First-principles data

| Formula | Symmetry | System | Functional | Remark | Result | expt. |
|---|---|---|---|---|---|---|
| rock-salt SrS | Fm-3m | - | PBEsol+D3(BJ) | - | orientationally averaged electronic relative permittivity ε_r,∞ 4.748; orientationally averaged refractive index in the long-wavelength limit 2.179; birefringence (n_e − n_o) 0.000 | electronic permittivity 4.4 (rock-salt), refractive index 2.107 (B1, at 589 nm) |
| cubic AlSb | - | - | GGA-PBE | - | lattice parameter along the a axis 6.218 angstrom; ρ_calc 4.109 g/cm³; nearest-neighbor distance averaged over all atoms 2.693 angstrom; mean nearest-neighbour (NN) distance of aluminum for a coordination number of 4 2.693 angstrom | a = 6.136 Å (sphalerite, 298 K), density 4.279 g/cm³ (zincblende) |
| TaNbTe8 | P422 | - | GGA-PBEsol | - | lattice parameter along the a axis 6.476 angstrom; unit cell dimension c 6.772 angstrom; ρ_calc 7.569 g/cm³; nearest-neighbor distance averaged over all atoms 2.861 angstrom; shortest interatomic distance d_min 2.861 angstrom | - |
| SnSSe | P3m1 | sheet, 1 layer | optB88-vdW | - | calculated E_gap 0.93 eV | SnSSe (alloy, P-3m1): band gap 1.59 eV (nanostructure, diffuse reflectance) |
| Sc2GaN3(010) surface | Immm | 8.9 Å thin film | revTPSS | - | calculated minimum direct band gap 1.014 eV | - |
| alpha-AuTi3(111) surface | - | 9.3 Å thin film | GGA-PBEsol | - | density of electronic states g(E) within roughly 0.2 eV on either side of the Fermi level 1.623 states/eV per atom | - |
| NaTmO2(001) surface | I41/amd | 7.7 Å thin film | GGA-PBE | - | nearest-neighbor distance averaged over all atoms 2.241 angstrom; height difference between the highest and lowest nuclei in the film 5.587 angstrom; shortest interatomic distance d_min 2.149 angstrom | - |
| tetragonal γ-LiAlO2(001) surface | - | 7.8 Å thin film | PBEsol+D3 | - | electron affinity (EA) 2.60 eV | - |
| TaNbC2 | P-6m2 | - | GGA-PBE | - | density of electronic states g(E) within roughly 0.2 eV on either side of the Fermi level 0.781 states/eV per atom; mean magnitude of the group velocity on the Fermi surface 3.483 10⁵ m/s | - |
| Sn2S3Se | C2/m | sheet, 2-layer stack | r2SCAN+D3(BJ) | - | electron affinity (EA) 5.12 eV | - |
| PtNiGeSi | Pmn21 | - | PET-OMat-S (machine-learned potential) | - | lowest zone-center optical phonon frequency (negative if imaginary) 67.74 cm⁻¹ | - |
| tetragonal BaWO4(001) surface | - | 9.7 Å thin film | GGA-PBE | - | nearest-neighbor distance averaged over all atoms 1.961 angstrom; height difference between the highest and lowest nuclei in the film 8.309 angstrom; shortest interatomic distance d_min 1.787 angstrom | - |
| HfTiO4 | P2/c | - | TPSS | doubtful: it includes the strain energy of another functional's geometry | formation energy -3.31 eV/atom | HfTiO4 (orthorhombic alpha-PbO2 type, disordered, Pbcn): formation enthalpy -2034 kJ/mol (powder, 298 K, oxide-melt solution calorimetry with tabulated oxide enthalpies) |
| Co3PdSi4 | R3 | - | GGA-PBEsol | - | formation energy -0.61 eV/atom | - |
| 3R-MoSe2 | R3m | sheet, 2-layer stack | PBE+D3(BJ) | - | calculated minimum direct band gap 1.468 eV | bulk MoSe2 (P63/mmc): smallest direct gap 1.47 eV (single crystal, optical absorption) |
| Nb2W2CN3 | Pm | molybdenum-on-tungsten substitution (next to 2 C and 4 N), 1-in-6 replacement | r2SCAN+rVV10 | doubtful: it includes the strain energy of another functional's geometry | substitution energy -0.28 eV | - |